Simulation summary

| formula | symmetry | case | method | remark | cell volume per atom [Å3/atom] | measured |
|---|---|---|---|---|---|---|
| orthorhombic NbBiO4 | Cmc2_1 | - | DFT (PBEsol) | - | 13.7 | NbBiO4 (P-1): volume 13.55 Å³/atom (diffraction) |
| triclinic C20F18N4 | P-1 | - | BEEF-vdW | - | 12.6 | - |
| Sc2SeTe2 | R3m | -1.2% biaxial strain in the (0001) plane | rev-vdW-DF2 | - | 26.9 | - |
| Sr4As2ClBr | Cmmm | P2/m order with 62% unlike pairs | r2SCAN meta-GGA | - | 31.2 | - |
| monoclinic CdAg2S2 | P2_1/c | - | PET-OMAD-S (machine-learned potential) | - | 19.7 | - |
| Fe4Ni3 | I4/mmm | -1.2% uniaxial strain along [001] | r2SCAN meta-GGA | - | 11.3 | - |
| rhombohedral In8As7Sb | R3 | - | SevenNet-0 (machine-learned potential) | - | 27.7 | - |
| tetragonal Ag3Ni4Co | P4mm | +3% biaxial strain in the (100) plane | DFT (PBEsol) | - | 13.0 | - |
| tetragonal Ti2Ca2O5 | P4/mmm | - | HSE06 hybrid DFT | - | 12.0 | - |
| rhombohedral Si2C3 | R3m | at 4 GPa | GFN1-xTB (tight binding) | doubtful: it relaxed to a cell whose proportions differ from the given one's by over 8% | 10.2 | - |
| Cs2RbNbOF5 | I4mm | - | r2SCAN meta-GGA | - | 20.8 | - |
| cubic SrSnO3 | Pm-3m | - | AM05 | - | 13.5 | SrSnO3 (Pnma): volume 13.13 Å³/atom (diffraction) |
| trigonal MoLiRbO4 | P31c | - | DFT (PBEsol) | - | 17.9 | - |
| rhombohedral PtS2 | R-3m | at 4 GPa | HSE06+D3 | - | 19.9 | PtS2 (P-3m1) at ambient pressure: volume 18.26 Å³/atom (diffraction) |
| hexagonal Sn2Mo | P6_222 | - | DFT (PBEsol) | - | 20.4 | - |
| trigonal In2Au2AgNi | P3m1 | - | HSE06 hybrid DFT | - | 17.8 | - |
| monoclinic Pd2HfSe6 | C2/m | +1% biaxial strain in the (010) plane | r2SCAN+rVV10 | - | 23.6 | - |
| SnPtSSe3 | Cm | - | r2SCAN+D3(BJ) | - | 23.0 | - |
| tetragonal PdAgNi8La4Sb6 | I-42m | - | DFT (PBEsol) | - | 19.0 | - |
| Cu2SiSeS2 | Cc | - | PET-OMAD-S (machine-learned potential) | - | 18.0 | - |
| Au3Al | I4/mcm | - | MACE-MPA-0 (machine-learned potential) | - | 17.4 | - |
| Zn3P2O8 | P-1 | -0.75% uniaxial strain along [010] | r2SCAN meta-GGA | - | 11.2 | unstrained Zn3P2O8 (C2/c): volume 12.80 Å³/atom (diffraction) |
| triclinic Sn2NbTa3Se12 | P1 | - | HSE06 hybrid DFT | - | 26.8 | - |
| orthorhombic TiSiGe | Amm2 | - | CHGNet 0.3.0 (machine-learned potential) | - | 15.2 | - |
| tetragonal Rh3Nb2 | I4/mmm | - | DFT (PBEsol) | - | 15.4 | - |
| Y2Zr2S7 | Fd-3m | - | MS0 | - | 23.7 | - |
| triclinic C10H10Au2Cl2N2O2 | P-1 | - | rVV10 | - | 12.6 | volume 12.81 Å³/atom (150 K, diffraction) |
| Hf8SiC3 | R-3m | - | SevenNet-l3i5 (machine-learned potential) | - | 18.4 | - |
| tetragonal In5CoY | P4/mmm | +0.8% uniaxial strain along [001] | PET-OMat-S (machine-learned potential) | - | 22.7 | - |
| ScTa5 | C2/m | - | DFT (PBEsol) | - | 18.4 | - |
| rhombohedral AuAg3S2 | R32 | - | DFT-LDA | - | 21.8 | AuAg3S2 (P4132): volume 19.13 Å³/atom (diffraction) |
| pyrochlore Lu2V2O7 | Fd-3m | spins ferromagnetic | DFT (PBEsol) | - | 10.9 | - |